Computed values

When Ti2Sb (space group Pnma) is calculated with LDA, the average DOS within approximately ±0.4 eV of the Fermi level is 0.992 states/eV per atom.
We ran r²SCAN on TaRh2Co (space group Ama2, #40) and found that its Debye temperature derived from elastic moduli is 438.1 K.
We ran optB86b-vdW+SOC on MoCo2Pt (space group P4/mmm, #123) and found that its net magnetic moment μ is 0.10 Bohr magnetons per atom.
We ran PBEsol on MgCd3S2TeSe (space group Pm, #6) (keeping the MgZn3S2TeSe lattice) and found that its mh* (harmonic average over directions) is 0.359 m_0.
When ScB12 (space group Fm-3m) (at 4.5 GPa) is calculated with r²SCAN, the a is 7.355 angstrom, the density is 2.916 g/cm3, the average nearest-neighbor distance is 1.759 angstrom, the distance from scandium to the closest atom in its first coordination shell is 2.733 angstrom, the distance from Sc to its farthest first-shell neighbor is 2.733 angstrom and the volumetric change is -1.920 %. Experiment gives ScB12 (UB12 type, Fm-3m) at ambient pressure a = 7.402 Å (single crystal, single-crystal X-ray diffraction). Experiment gives ScB12 (cubic, Fm-3m) at ambient pressure a density of 2.836 g/cm³ (X-ray density).
We ran SOGGA on Ti3V2N4 (space group C2/m, #12) (at p = 4 GPa) and found that its computed band gap Eg is 0.00 eV.
When Ru4Ag2CuNi5 (space group Cm, #8) (33% unlike-species pairs, Cm ordering) is calculated with HSE06 (remark: doubtful: it includes the strain energy of another functional's geometry), the energy measured from that of the Cm ordering with an unlike-pair fraction of 44% is -4.288 meV atom⁻¹.
When FePt3Ni12 (space group P4/mmm, #123) (at p = 2 GPa) is calculated with MACE-MPA-0 (machine-learned potential), the V/N is 11.9 Å^3/atom.
When NiAs-type CrS (keeping the TiS lattice) is calculated with HSE06, the computed band gap Eg is 0.00 eV.
When ZrTaAu8 (space group P4/m) is calculated with r²SCAN+SOC, the computed band gap Eg is 0.00 eV.
We ran LDA on NaMgSbI6 (space group P312, #149) (remark: doubtful: it includes the strain energy of another functional's geometry) and found that its formation enthalpy is -1.11 eV/atom.
We ran PBEsol on Mn2Co3Au3 (space group Pmmm, #47) and found that its lowest q = 0 optical phonon frequency ν_opt (minus sign if imaginary) is 77.76 cm^-1.
We ran LDA on CsNa2Bi (space group Pmmn) (remark: doubtful: it includes the strain energy of another functional's geometry) and found that its formation enthalpy is -0.43 eV/atom.
When LiZn2ScO4 (space group I-42m, #121) is calculated with M05, the computed band gap Eg is 5.53 eV.
When MgPb3S2SeTe (space group I4mm, #107) (+0.8% [110] uniaxial strain) is calculated with HSE06, the computed band gap Eg is 1.20 eV.
When zeta′-Au5Sn ((0001)-plane biaxial strain: +3%) is calculated with r²SCAN, the V/N is 18.8 Å^3/atom. Measurements on unstrained Au5Sn (R32) find a volume of 17.88 Å³/atom (diffraction).
We ran PET-OMat-S (machine-learned potential) on Ni5Cu2Au2 (space group Immm, #71) ((001)-plane biaxial strain: +1%) and found that its V/N is 12.7 Å^3/atom.
When ZrCo5 (space group F-43m, #216) (-3.6% [111] uniaxial strain) is calculated with SevenNet-l3i5 (machine-learned potential), the elastic strain energy is 10.03 meV atom⁻¹ and the σ (uniaxial, tension positive) is -7.246 GPa.
When MnPd5Si (space group P4/mmm, #123) is calculated with TPSS, the V/N is 14.9 Å^3/atom.
When FePd5 (space group R32, #155) is calculated with EAM (force field), the G_VRH is 52.77 GPa, the VRH Young's modulus is 145.2 GPa, the C11 is 285.8 GPa, the C12 is 177.1 GPa, the C13 is 133.2 GPa and the C33 is 291.8 GPa.
When AlB2-type CrB2 ((0001)-plane biaxial strain: +1%) is calculated with vdW-DF2 (remark: doubtful), the elastic strain energy is 2.851 meV atom⁻¹ and the mean in-plane stress (negative in compression) is 5.656 GPa.
When Ti2CoNiSi4 (space group Pm) is calculated with r²SCAN, the V/N is 12.7 Å^3/atom.
We ran HSE06 on MgZnNa4Si2Se8 (space group Amm2, #38) (at p = 2 GPa) and found that its a is 7.826 angstrom, its lattice parameter b is 7.823 angstrom, its c is 13.36 angstrom, its density is 3.531 g/cm3, its average nearest-neighbor distance is 2.419 angstrom and its distance from magnesium to the closest atom in its first coordination shell is 2.557 angstrom.
We ran r²SCAN on K2SnSeTe (space group P2_1/m, #11) and found that its formation enthalpy is -0.98 eV/atom.
When MnFe5Ga4 (space group P4/mmm, #123) is calculated with PBEsol, the net magnetic moment μ is 0.43 Bohr magnetons per atom.
When HfTa2Ge2 (space group P4/mbm, #127) (-2% [110] uniaxial strain) is calculated with PET-OMat-S (machine-learned potential), the elastic strain energy is 5.090 meV atom⁻¹ and the σ (uniaxial, tension positive) is -4.590 GPa.
When Sn2Cd2S3Te (space group P4mm, #99) is calculated with HLE17, the average DOS within approximately ±0.2 eV of the Fermi level is 0.044 states/eV per atom.
When TiTaO4 (space group C2/m, #12) is calculated with HSE06, the net magnetic moment μ is 0.17 Bohr magnetons per atom.
When Gd4Fe3CoSi4 (space group I-42m, #121) is calculated with PET-OMat-S (machine-learned potential), the C44 is 33.06 GPa, the Hill-averaged Poisson ratio is 0.197, the polycrystalline longitudinal elastic wave velocity vl is 3.948 km/s, the transverse sound velocity vt of the polycrystalline aggregate is 2.425 km/s and the Debye temperature derived from elastic moduli is 302.6 K.
When Sr2La2CoW2O12 (space group R-3m) is calculated with HSE06, the computed band gap Eg is 0.96 eV.
We ran PBEsol on Fe5Ni6Al (space group Immm, #71) and found that its a is 3.531 angstrom, its lattice parameter b is 7.030 angstrom, its c is 10.53 angstrom, its density is 8.361 g/cm3, its average nearest-neighbor distance is 2.446 angstrom and its distance from nickel to the closest atom in its first coordination shell is 2.422 angstrom.
We ran r²SCAN+D3(BJ) on TiSnTaS6 (space group R3, #146) ((0001)-plane biaxial strain: +0.8%) and found that its V/N is 21.4 Å^3/atom.